DFT results

| formula | space group | case | experimental value | theory | result |
|---|---|---|---|---|---|
| orthorhombic SrZnO2 | No. 63 | - | SrZnO2 (Pnma): band gap 3.95 eV (nanostructure, optical absorption edge) | mBEEF | calculated minimum vertical band gap 2.860 eV |
| monoclinic C6H6N2OS2 | No. 4 | 0.5 GPa | - | HSE06+D3(BJ) | calculated minimum vertical band gap 2.730 eV |
| tetragonal CaAg2SnSe4 | No. 121 | - | - | HSEsol | calculated minimum vertical band gap 1.445 eV |
| tausonite (SrTiO3) | - | (111) in-plane biaxial strain of +1.2% | unstrained SrTiO3 (cubic perovskite, Pm-3m): smallest direct gap 3.77 eV (single crystal, 300 K, spectroscopic ellipsometry) | DD-r2SCANH | calculated minimum vertical band gap 4.005 eV |
| orthorhombic BiMoN3 | No. 40 | - | - | PBEsol | calculated minimum vertical band gap 1.116 eV |
| rhombohedral B2Al5P7 | No. 160 | 6 GPa | - | TPSS | calculated minimum vertical band gap 1.475 eV |
| NaLiInSbS4 | P2/m | - | - | revPBE0 | calculated minimum vertical band gap 2.867 eV |
| monoclinic C3BrN | No. 11 | 3 GPa | - | DD-r2SCANH | calculated minimum vertical band gap 5.356 eV |
| SrPdCl6 | R-3 | - | - | DD-PBE0 | calculated minimum vertical band gap 3.160 eV |
| monoclinic Ge2Mg2S3Te | No. 8 | - | - | r2SCAN | calculated minimum vertical band gap 1.211 eV |
| trigonal Ba2CaS3 | No. 164 | - | - | DD-r2SCANH | calculated minimum vertical band gap 4.026 eV |
| rhombohedral LaAlO3 | R-3c | - | band gap 5.6 eV (perovskite) | HSE06 | calculated minimum vertical band gap 5.544 eV |
| rhombohedral AgGaS2 | No. 160 | with the lattice vectors of AgAlS2 | unstrained AgGaS2 (chalcopyrite, I-42d): band gap 2.68 eV | HSE06 | calculated minimum vertical band gap 1.838 eV; directionally averaged hole effective mass (harmonic mean) 0.556 m0; median optical excitation energy 6.274 eV |
| triclinic AlGa4NP4 | No. 1 | - | - | DD-RSH-CAM | calculated minimum vertical band gap 2.453 eV |
| zincblende MgSe | - | - | band gap 4.05 eV (zinc blende, 300 K) | HSEsol | calculated minimum vertical band gap 3.524 eV |
| monoclinic C2H4O2SSe | No. 7 | under uniaxial strain of -2% in the [010] direction | - | rVV10 | calculated minimum vertical band gap 3.018 eV |